## YAuTe2 [P3m1, trigonal]
r2SCAN+rVV10 results
remark: with most of the surface rearranged
equilibrium crystal shape (ECS) elongation: 1

## Cu15ZnAl4 [P4/mmm]
r²SCAN results
net magnetization: 0.0 μB/atom

## Li3Sc5S8 [R-3m, rhombohedral]
r²SCAN results
cell volume per atom: 18 Å3/atom

## ordered Mg0.5Cd0.5Po [R3m, rhombohedral]
the study of doping limits (r2SCAN, against HSE06's band edges) results
n-type pinning energy below the CBM: -0.87 eV
p-type doping limit above the VBM: 0.14 eV

## Gd2SiO5 [Pnma]
r²SCAN results
formation energy per atom: -3.5 eV/atom

## ZnCr2O4 [Fd-3m]
r2SCAN+rVV10 results
bulk modulus B: 205 GPa
experiment: bulk modulus 183.1 GPa (spinel)

## LaTaN3 [Imma, orthorhombic], (0 0 1) face
r²SCAN results
surface formation energy: 0.3 J m-2

## SmCr4Al8 [I4/mmm, tetragonal]
r2SCAN+rVV10 results
formation energy per atom: -0.3 eV/atom